r2SCAN+rVV10 gives CsCuZrSe3 (space group Cmcm) a magnetization M of 0.00 Bohr magnetons per atom. r2SCAN+D4 gives selenium monobromide (space group P21/c) a V/N of 32.6 Å^3/atom. Measurements on Se2Br2 (P21/c) find a volume of 32.36 Å³/atom (diffraction). PBE gives K2YIO6 (space group Fm-3m) a volumetric mass density of 4.51 g/cm³ and a cohesive energy of 4.27 eV/atom. r2SCAN gives UPdSb (space group P63mc) a formation energy of -0.77 eV/atom. PBE gives MgAlCr2O6 (space group R3) a maximum magnetic moment on an individual atom of 1.98 μ_B, a μ_0M of 0.00 T and a min(E_non-FM) − E_FM of -3 meV per magnetic atom. r2SCAN+rVV10 predicts that Ho4ScO5Br5 (space group P4/ncc) has a volumetric mass density of 6.25 g/cm³ and a formation energy with respect to competing phases of 22 meV atom⁻¹. GW (G0W0 from r2SCAN) predicts that potassium thioarsenate (space group I-43m) has a calculated band-gap energy of 4.33 eV. r2SCAN predicts that Fe7As (space group I4/mmm) has a maximum magnetic moment on an individual atom of 2.86 μ_B, a μ_0M of 2.25 T, an absolute value of the spin polarization at E_F of 37 % and a min(E_non-FM) − E_FM of 124 meV per magnetic atom. r2SCAN predicts that Ca2AgBiS4 (space group P21/m) has a magnetization M of 0.00 Bohr magnetons per atom. r2SCAN+rVV10 gives MnSn2Te3 (space group P4/nmm) a volumetric mass density of 5.90 g/cm³, a formation energy with respect to competing phases of 27 meV atom⁻¹ and a cohesive energy of 3.33 eV/atom. a learned potential predicts that Cu2MgZrO4 (space group P2/m) (pair: Mg Zr) has a lowest antisite-pair formation energy from a machine-learning interatomic potential of 0.40 eV and an energy above this structure of the most favorable alternative small-cell ordering from a machine-learned interatomic potential of -13 meV atom⁻¹. r2SCAN+rVV10 gives PdTeS (space group Pc) a formation energy of -0.29 eV/atom. HSE06 predicts that Cs2KBi (space group F-43m) has a calculated minimum vertical gap between the valence and conduction bands of 1.03 eV. r2SCAN+rVV10 predicts that lead carbonate (space group R3m) has a min. optical phonon freq. (Γ point) of 94 cm^-1 and a highest zone-centre vibrational frequency including the LO shift of 1502 cm^-1. r2SCAN gives LiMo3Se3 (space group Pcca) a volumetric mass density of 5.73 g/cm³, a formation energy with respect to competing phases of 9 meV atom⁻¹ and a cohesive energy of 4.45 eV/atom. HSEsol gives kesterite Cu2ZnGeTe4 a V/N of 26.5 Å^3/atom. r2SCAN predicts that RuPt3 (space group Pm-3m) has a maximum magnetic moment on an individual atom of 1.83 μ_B, a μ_0M of 0.00 T, an absolute value of the spin polarization at E_F of 0.0 % and a min(E_non-FM) − E_FM of -139 meV per magnetic atom. r2SCAN predicts that Li4VO4F (space group I-4) has a volumetric mass density of 2.58 g/cm³ and a cohesive energy of 4.98 eV/atom. HSEsol predicts that FrCs2Cd3As3 (space group P-62m) has a V/N of 34.1 Å^3/atom. HSEsol predicts that vacancy-ordered double perovskite cesium tin(IV) chloride has a calculated minimum vertical gap between the valence and conduction bands of 4.15 eV, a calculated energy gap including spin-orbit interaction of 4.12 eV, a volumetric mass density of 3.53 g/cm³ and a formation energy with respect to competing phases of -82 meV atom⁻¹. Measurements on Cs2SnCl6 (Fm-3m) find a band gap of 3.9 eV (vacancy-ordered double perovskite) and an optical gap of 4.4 eV (cubic vacancy-ordered perovskite, powder, optical absorption). HSE06 predicts that Li2Mg3GeSi (space group R3m) has a magnetization M of 0.00 Bohr magnetons per atom. r2SCAN gives Sr2Mn5Sb4F2 (space group P-4m2) (remark: the magnetic order is undecided) a magnetization M of 0.38 Bohr magnetons per atom. HSE06 gives LiScZr2Se6 (space group P-31m) a calculated minimum vertical gap between the valence and conduction bands of 2.13 eV. r2SCAN+rVV10 predicts that ordered Cs0.25Li0.75Cl (space group I-4m2) has a magnetization M of 0.00 Bohr magnetons per atom.